Computed values

| Compound | Space group | Case | Functional | Result | measured |
|---|---|---|---|---|---|
| LiCoO2 | Fd-3m | - | PBE+U | largest local spin magnetic moment μ_spin 0.000 Bohr magnetons | - |
| barium manganese iridium oxide Ba3MnIrO6 | R-3c, rhombohedral | - | PBE+U | largest local spin magnetic moment μ_spin 4.510 Bohr magnetons | - |
| rubidium vanadium oxide RbV2O5 | Pmmn, orthorhombic | - | HSE03 | largest local spin magnetic moment μ_spin 0.420 Bohr magnetons | - |
| Cr2SiO4 | Fddd | +3% uniaxial strain along [001] | DFT (LDA) | largest local spin magnetic moment μ_spin 3.548 Bohr magnetons | - |
| lanthanum cobalt oxide La8Co4O17 | C2, monoclinic | - | PBE+U | largest local spin magnetic moment μ_spin 2.560 Bohr magnetons | - |
| AuFeOS | R3m, rhombohedral | under biaxial strain of +1.2% in the (0001) plane | DFT-r2SCAN | largest local spin magnetic moment μ_spin 2.022 Bohr magnetons | - |
| LiPdVO4 | Imma | - | DFT-r2SCAN | largest local spin magnetic moment μ_spin 0.000 Bohr magnetons | - |
| Ca-Mn-Sn compound Ca5Mn17Sn8 | Amm2, orthorhombic | - | DFT-PBE | largest local spin magnetic moment μ_spin 2.990 Bohr magnetons | - |
| europium selenide EuSe | Fm-3m, cubic | - | DFT-PBE | largest local spin magnetic moment μ_spin 7.026 Bohr magnetons | ordered moment 6.96 μB (NaCl type, for Eu, extrapolated to 0 K) |
| Ni3TeO6 | R3, rhombohedral | - | mBJ | largest local spin magnetic moment μ_spin 1.787 Bohr magnetons | ordered moment 1.93 μB (for Ni, taken as equal on the three Ni sites, at 1.5 K, by neutron diffraction, on a powder) |
| KRb3Ni2O4 | Amm2 | +2.4% biaxial strain in the (001) plane, other dimensions held | DFT-PBE | largest local spin magnetic moment μ_spin 1.183 Bohr magnetons; total energy per atom referenced to zero strain 3.792 meV atom⁻¹; mean in-plane stress σ∥ (positive = tensile) 1.031 GPa | - |
| cesium iron sulfide CsFeS2 | Immm, orthorhombic | ε_[010] = +1.5%, uniaxial | DFT-PBEsol | largest local spin magnetic moment μ_spin 2.826 Bohr magnetons | - |
| Cu2FeSnS4 | Fmm2 | - | DFT-PBEsol | largest local spin magnetic moment μ_spin 2.998 Bohr magnetons | - |
| LiNiZrO4 | Pmc21 | - | DFT-r2SCAN | largest local spin magnetic moment μ_spin 0.940 Bohr magnetons | - |
| vanadium nickel carbide V6Ni6C | Fd-3m, cubic | - | DFT-PBE | largest local spin magnetic moment μ_spin 0.000 Bohr magnetons | - |
| europium palladium silicide EuPd2Si2 | I4/mmm, tetragonal | - | DFT-PBEsol | largest local spin magnetic moment μ_spin 6.415 Bohr magnetons | - |
| La2NiSnO6 | P21/c | +1.5% biaxial strain in the (001) plane | DFT-r2SCAN | largest local spin magnetic moment μ_spin 1.656 Bohr magnetons | - |
| Mn4SnSiO8 | I-4m2, tetragonal | - | PBE+U | largest local spin magnetic moment μ_spin 4.590 Bohr magnetons | - |
| HfWTi2O8 | Cmmm | - | HSEsol | largest local spin magnetic moment μ_spin 0.603 Bohr magnetons | - |
| TlMnTiF7 | Cmcm | - | PBE+U | largest local spin magnetic moment μ_spin 4.680 Bohr magnetons | - |
| palladium nickel platinum oxide PdNiPt2O6 | Cmmm, orthorhombic | - | PBE+U | largest local spin magnetic moment μ_spin 1.800 Bohr magnetons | - |
| SrCaTiMnO6 | Pmmm, orthorhombic | - | DFT-PBE | largest local spin magnetic moment μ_spin 2.585 Bohr magnetons | - |
| mercury nickel chloride HgNiCl4 | - | two-dimensional crystal | r2SCAN+rVV10 | largest local spin magnetic moment μ_spin 1.611 Bohr magnetons | - |
| sodium lutetium cobalt oxide NaLuCo6O8 | R-3, rhombohedral | - | PBE+U | largest local spin magnetic moment μ_spin 2.610 Bohr magnetons | - |